Simulation summary

According to r2SCAN, SrMo2O7 (P-1, No. 2) has a volume of 14 Å³ per atom. According to r²SCAN+rVV10, ScTe (P-3m1) has a volume of 25 Å³ per atom. Experimentally, ScTe (P63/mmc) has a volume of 24.71 Å³/atom (293 K, diffraction). At the r2SCAN level, He at an interstitial site in Th7Co4Si9 (P-6, No. 174) shows a binding energy of one added He atom of -0.89 eV, a volume that one added He atom takes up of 4.0 Å³ and a change of the cell's net moment with one He atom added of 0.13 μB. According to r2SCAN, Sr32O31 (P2/m) has a net magnetic moment of 0.0 μB per atom.